Computed values

We ran r2SCAN+U, with HSE06's ε∞ on orthorhombic TiV2O6 [Amm2] and found that its max. Gamma-point phonon frequency (incl. LO/TO splitting) is 884 cm^-1 and its maximum principal refractive index n_max is 2.66.
When SrCa3Sb4S8F4 [P1] is calculated with r2SCAN, the calculated E_g is 1.17 eV.
We ran TASK on orthorhombic ZnBe3Te4 [Pmn21] and found that its calculated E_g is 2.80 eV.
When Y3Sc4Se8 [R-3m] is calculated with r2SCAN, the crystal density is 5.15 g/cc, the energy above the convex hull of competing phases is 13 meV per atom, the cohesive energy per atom is 5.24 eV/atom and the density of states at the Fermi energy is 0.44 per eV per atom.
We ran a fit to the RPA's screening (on r2SCAN's bands) on Tl2AgAl3Si3O12 [P3] and found that its range-separation parameter is 1.30 Å⁻¹.
When the (111) surface of cubic MnCo2As [Fm-3m] is calculated with r2SCAN, the work function is 4.64 eV.
When ilmenite NiTiO3 [R-3] (gap: own, wavelength: 193, period: 100, width: 30, height: 150) is calculated with Meep, on r2SCAN, the 193 nm extinction ratio as a wire-grid polarizer is 28.7 dB and the transmission of the wire grid at 193 nm is 27 %.
We ran r2SCAN+rVV10 on monoclinic NaBiO2 [C2/c] and found that its B_0 is 54 GPa.
We ran HSE06, with r2SCAN's spin-orbit correction on rhombohedral ordered In0.5Ga0.5S [R3m] (wavelength: 355, thickness: 2000, diameter: 50, bias: 3, gap: HSE06, bands: semilocal) and found that its calculated bandgap of the photodiode absorber is 2.37 eV.
When monoclinic MoO2Cl2 [C2/m] is calculated with HSE06, the calculated direct band gap is 2.99 eV and the calculated E_g (with SOC) is 2.98 eV.
When WOBr4 [I4] is calculated with r2SCAN, the B_0 is 10 GPa.
When triclinic RbMo2O4 [P1] (temperature: 900, bands: hse06, carriers: electrons, doping: 19) is calculated with perturbation theory (r2SCAN), the electronic contribution to the dielectric constant as entered in AMSET is 9.5.
We ran r2SCAN on Y3AlH [Pm-3m] and found that its cell volume per atom is 22.0 Å^3/atom.
We ran r2SCAN on LiAl2VN4 [Cmmm] and found that its heat of formation is -1.13 eV/atom.
We ran r2SCAN on the (011) surface of orthorhombic TaMoNiB2 [Imm2] (treated as non-magnetic) and found that its surface energy is 3.55 J/m^2.
When orthorhombic SrCa2Hf2O7 [Cmc21] is calculated with HSE06, the calculated direct band gap is 6.04 eV, the crystal density is 6.41 g/cc and the energy above the convex hull of competing phases is 18 meV per atom.
We ran r2SCAN on orthorhombic MgTi3N4 [Cmmm] and found that its heat of formation is -1.77 eV/atom.
When monoclinic CuAgP4 [P21/c] is calculated with PBEsol, the crystal density is 4.85 g/cc and the energy above the convex hull of competing phases is 16 meV per atom.
We ran r2SCAN+U on triclinic WO3 and found that its cell volume per atom is 13.3 Å^3/atom. Experimentally, it has a volume of 13.19 Å³/atom (diffraction).
When monoclinic CrVO2(OH)2 [Pm] is calculated with HSE06, the calculated E_g is 2.83 eV.
When Sc4Ge2O4Te [I4/mmm] is calculated with r2SCAN, the calculated E_g is 0.00 eV.
We ran r2SCAN+U on orthorhombic Ba3Mn7O10 [Pmmm] and found that its B_0 is 117 GPa.
We ran r2SCAN+U on Cu2Ti3O8 [C2/m] and found that its Λ_50 (r2SCAN+U phonon BTE, 300 K) is 14.5 nm and its 4-phonon to total scattering rate ratio τ_4ph⁻¹/τ_tot⁻¹ for heat-carrying modes (phonon BTE, r2SCAN+U, 300 K) is 13.4 %.
We ran r2SCAN on the (0001) surface of hexagonal BaMgZn4 [P6/mmm] and found that its work function is 1.93 eV.